Hf4Zr4Mo3WIr4 [P-43m], -1.5% biaxial strain in the (001) plane; DFT (r2SCAN); density of states N(E) averaged over approximately EF ± 0.4 eV 0.735 states/eV per atom; strain energy 9.328 meV/atom; average in-plane stress (tensile positive) -5.856 GPa
Au2LaGeSb [P4/nmm]; hybrid DFT (HSE06); computed energy gap 0.00 eV
Rh2MnTa [P4/mmm]; DFT (PBEsol); polycrystalline transverse sound velocity 2.547 km s⁻¹; elastic-constant Debye temperature TD 350.1 K
GaMo [Pnma]; r²SCAN-L; density of states N(E) averaged over approximately EF ± 0.2 eV 1.049 states/eV per atom; total-energy difference E − E_I41/amd -0.350 meV/atom
K4CuBr5 [R3m]; hybrid DFT (HSE06); ΔHf -1.50 eV atom⁻¹
Al4AuGdGe2 [R-3m]; DFT (PBEsol); ΔHf -0.48 eV atom⁻¹
tristrontium tungstate [Fm-3m], at a pressure of 3 GPa; DFT (PBEsol); computed Eg (direct) 2.927 eV
AgTiHf [I4mm]; DFT (PBEsol); ΔHf -0.09 eV atom⁻¹
W3Si5C8 [P3m1]; PET-OMAD-S (machine-learned potential); ΔHf 0.17 eV atom⁻¹
Rh4Cr [I4/m]; DFT (r2SCAN); net spin moment 0.35 μB/atom
Nb2La2BaO9 [I4/mmm]; DFT (PBEsol); ΔHf -3.19 eV atom⁻¹
vanadium digermanide [I4/mmm]; DFT (PBEsol); density of states N(E) averaged over approximately EF ± 0.2 eV 0.428 states/eV per atom; mean Fermi speed 4.822 10⁵ m/s; modulus of rigidity (Hill average) 113.2 GPa; Hill-averaged Young's modulus 270.8 GPa; total-energy difference E − E_Fddd 2.280 meV/atom; ν_VRH 0.196
FeVAs2 [Pmc21]; DFT (PBEsol); atomic volume 13.9 A^3/atom
BiCr2IrO8 [Cmmm]; DFT (r2SCAN) (remark: doubtful); ΔHf -1.56 eV atom⁻¹
TiNbWRu3 [P4mm]; PET-MAD-S 1.6 (machine-learned potential); C44 38.66 GPa; ν_VRH 0.377; longitudinal sound speed in the polycrystalline material 4.832 km s⁻¹; polycrystalline transverse sound velocity 2.150 km s⁻¹; elastic-constant Debye temperature TD 292.4 K
C15 Co2Ti [Fd-3m]; DFT (r2SCAN); atomic volume 11.9 A^3/atom; vs measured: volume = 12.55 Å³/atom (diffraction)
Bi2Ca5O2 [P4/mmm], +3.6% equibiaxial strain in (001); DFT (r2SCAN); median of the energy distribution of optical transitions 4.022 eV; strain energy 23.12 meV/atom; average in-plane stress (tensile positive) 4.120 GPa
Cd6S2SeTe3 [P3m1]; r²SCANh; computed Eg (direct) 1.041 eV
CaTaNO2 [Imma]; BLYP (remark: doubtful: it includes the strain energy of another functional's geometry); ΔHf -2.59 eV atom⁻¹
IrCoGeSi3 [R3m]; MACE-MPA-0 (machine-learned potential); lowest zone-center optical phonon frequency (negative if imaginary) 84.68 cm^-1
IrRhGe4 [P4/mmm]; PET-OMat-S (machine-learned potential); bulk modulus B0 125 GPa
Sn2FeBa3O9 [P-3m1], [11-20] axis strained uniaxially by -0.8%; DFT (r2SCAN); net spin moment 0.27 μB/atom
Ru2IrO6 [P-3m1]; hybrid DFT (HSE06); atomic volume 9.2 A^3/atom
MoHf2Se6 [C2/m]; rev-vdW-DF2; computed energy gap 0.00 eV